Ni<sub>5</sub>PdAl<sub>2</sub> (I4/mmm, tetragonal) | DFT-PBEsol | volume 11.5 Å³/atom
Y<sub>5</sub>Cu<sub>4</sub>Al (P4/mmm, tetragonal) | r2SCAN+SOC | volume 21.3 Å³/atom
Lu<sub>2</sub>AsTe (P6<sub>3</sub>/mmc, hexagonal) | DFT-r2SCAN | volume 25.0 Å³/atom
LaWO<sub>4</sub> (C2/c, monoclinic), +2% (010) biaxial strain | SevenNet-0 (machine-learned potential) | volume 14.5 Å³/atom
HfRhGa (Pnma, orthorhombic) | SevenNet-l3i5 (machine-learned potential) | volume 16.9 Å³/atom
Mo<sub>3</sub>Co<sub>3</sub>Cu (R3m, rhombohedral), at a pressure of 12 GPa | SevenNet-0 (machine-learned potential) | volume 12.6 Å³/atom
Pt<sub>6</sub>ZnSb (P4/mmm, tetragonal) | DFT-r2SCAN | volume 15.7 Å³/atom
Tl<sub>2</sub>O (thallous oxide) (R-3m, rhombohedral), -0.75% uniaxial strain parallel to [11-20] | PET-MAD-S 1.6+D3(BJ) (machine-learned potential) | volume 22.9 Å³/atom; vs experiment: unstrained Tl2O (R-3m): volume 22.51 Å³/atom (diffraction)
D022 NbPd<sub>3</sub>, at a pressure of 4 GPa | AM05 | volume 14.6 Å³/atom; vs experiment: NbPd3 (I4/mmm) at ambient pressure: volume 15.01 Å³/atom (diffraction)
NbMo4PtAl2 (Pm) | rVV10 | volume 16.0 Å³/atom
C<sub>28</sub>H<sub>24</sub>N<sub>2</sub>O<sub>4</sub>S<sub>4</sub> (P-1, triclinic), at a pressure of 2 GPa | HSE06+D3(BJ) | volume 9.1 Å³/atom; vs experiment: C28H24N2O4S4 (P-1) at ambient pressure: volume 10.78 Å³/atom (296 K, diffraction)
TaPt<sub>3</sub> (I4/mmm, tetragonal) | HSEsol | volume 15.2 Å³/atom; vs experiment: TaPt3 (Pmmn): volume 15.39 Å³/atom (diffraction)